First-principles data

Within RPBE, chalcopyrite ZnGeAs2 is found to have an incompressibility of 54 GPa.

Within HSEsol, rock-salt CsF (space group Fm-3m) is found to have a computed energy gap of 7.2 eV. Measurements on it find a band gap of 9.8 eV (rock salt, mostly low-temperature values).

Within vdW-DF2, hexagonal YAlO3 is found to have a formation energy per atom of -3.6 eV atom⁻¹. When YAlO3 (perovskite, Pnma) is measured, the formation enthalpy is -1813.4 kJ/mol (298 K).

tetragonal TlInSe2 (space group #140) was studied in r2SCAN+D3, where its formation energy per atom equals -0.7 eV atom⁻¹.

Within DFT-r2SCAN, RbY(TeO3)2 (space group #62) is found to have a crystal cohesive energy of 4.68 eV atom⁻¹.

C49 ZrSi2 was studied in RPBE, where its lattice parameter a equals 3.722 Å, its length of lattice vector b equals 14.900 Å and its lattice parameter c equals 3.696 Å. Measurements on it find a = 3.697, b = 14.74, c = 3.666 Å (powder, Debye-Scherrer X-ray diffraction, on the paper's own axes).

OsGe2 (space group #12) was studied in rVV10, where its formation energy per atom equals 0.0 eV atom⁻¹.

Within optB88-vdW, otavite (CdCO3) (space group R-3c) is found to have a rigidity modulus μ of the isotropic aggregate of 34.4 GPa, a Young's modulus of a randomly oriented polycrystal of 92.4 GPa, an aggregate Poisson's ratio of 0.345, a c11 of 182 GPa, a c12 of 94.4 GPa and a c13 of 76.0 GPa.

Within r2SCAN, at 300 K with vibrations, Al2W3O12 (space group Pbcn) is found to have an atomic volume of 15 Å³ per atom.

NaBa2Cu3S5 (space group #12) was studied in DFT-r2SCAN, where its crystal cohesive energy equals 4.06 eV atom⁻¹.

gamma-Bi2WO6 was studied in RPBE, where its formation energy per atom equals -1.6 eV atom⁻¹. Measurements on Bi2WO6 (Pca21) find a formation enthalpy of -1441 kJ/mol (oxide-melt solution calorimetry).

Within DFT-PBE, Cs2Hg3S4 (space group #72) is found to have an atomic volume of 31 Å³ per atom. In experiments on it, the volume is 29.19 Å³/atom (293 K, diffraction).

Co2TiSi (space group #225) was studied in DFT (LDA), where its lattice parameter a equals 5.621 Å. In the lab, it shows a = 5.743 Å.

Within AM05, D03-ordered Fe3Al is found to have a rigidity modulus μ of the isotropic aggregate of 92.7 GPa, a Young's modulus of a randomly oriented polycrystal of 240 GPa, an aggregate Poisson's ratio of 0.294, a c11 of 248 GPa, a c12 of 168 GPa and a c13 of 168 GPa. Experimentally, it has a Young's modulus of 141 GPa, a C11 of 179 GPa (sound velocities) and a C12 of 130.61 GPa (DO3).

Ba6SbB3S12 (space group #14) (cell and ions relaxed in r2SCAN+rVV10) was studied in G₀W₀@r2SCAN, where its computed smallest valence-to-conduction band separation at the same k-point equals 3.99 eV.

Y3Sc2Al3O12 garnet was studied in PBE+D3, where its formation energy per atom equals -3.5 eV atom⁻¹.

NaYbS2 (space group #166) was studied in r2SCAN+D3 (remark: in its own antiferromagnetic order), where its total magnetic moment per atom equals 0.0 μB per atom. In the lab, it shows a saturation moment per atom of 0.4 μB (in a saturating field, in the basal plane, high-field magnetization).

Within revPBE, KPb2Cl5 (space group #14) is found to have a formation energy per atom of -1.4 eV atom⁻¹.

SrBi2O6 (space group P-31m) was studied in PBE0, where its lattice parameter a equals 5.540 Å and its lattice parameter c equals 5.391 Å. In the lab, it shows a = 5.541, c = 5.34 Å (diffraction).

TaCl3 (space group #12) was studied in revPBE (remark: it relaxed far from the starting structure), where its atomic volume equals 33 Å³ per atom. When TaCl3 (Fd-3m) is measured, the volume is 41.17 Å³/atom (diffraction).

Within vdW-DF3-opt2, phenakite-type Li2BeF4 is found to have an atomic volume of 11 Å³ per atom. In the lab, it shows a volume of 10.82 Å³/atom (diffraction).

Within SCAN, alpha-Sb2Te3 is found to have an incompressibility of 16 GPa. When it is measured, the bulk modulus is 44.8 GPa (single crystal).

LaVO4 (space group P21/c) (on the r2SCAN structure) was studied in r2SCAN0, where its computed smallest valence-to-conduction band separation at the same k-point equals 6.32 eV.

BeAlSiO4(OH) (space group #14) was studied in B3LYP (remark: of the electrons alone, at long wavelengths), where its n equals 1.63 and its optical anisotropy Δn equals 0.0194. Measurements on BeAlSiO4(OH) (P21/c) find a refractive index of 1.66 (euclase, at 589 nm) and a size of the birefringence of 0.02 (euclase, at 589 nm).

Within revPBE+D3, MnP-type CrAs is found to have an incompressibility of 107 GPa.

Within DFT-r2SCAN, CdSiP2 chalcopyrite (remark: the highest of several in any direction) is found to have a LO phonon frequency at Γ of 503 1/cm.

Within LAK, HoN (space group Fm-3m) is found to have a formation energy per atom of -1.9 eV atom⁻¹. Experimentally, it has a formation enthalpy of -356 kJ/mol (rock salt).

Eu3In2P4 (space group #58) was studied in DFT-HSE06, where its formation energy per atom equals -1.0 eV atom⁻¹.

Within G₀W₀@r2SCAN, plus r2SCAN's shift by spin-orbit coupling, Cs2In2(Te4O10)(TeO3)2 (space group P-1) (on the r2SCAN structure) is found to have a computed smallest valence-to-conduction band separation at the same k-point of 5.24 eV.

Within HSE06+D3, linnaeite (Co3S4) is found to have a lattice parameter a of 9.437 Å. As measured, it has a = 9.401 Å (linnaeite, spinel type, 298 K, X-ray diffraction).

Cs2ZnGe3S8 (space group #14) was studied in BLYP, where its computed energy gap equals 2.0 eV. As measured, Cs2ZnGe3S8 (phase not stated) has a band gap of 3.32 eV.

B2 TlCl was studied in BEEF-vdW, where its atomic volume equals 31 Å³ per atom. Experimentally, TlCl (Pm-3m) has a volume of 29.68 Å³/atom (diffraction).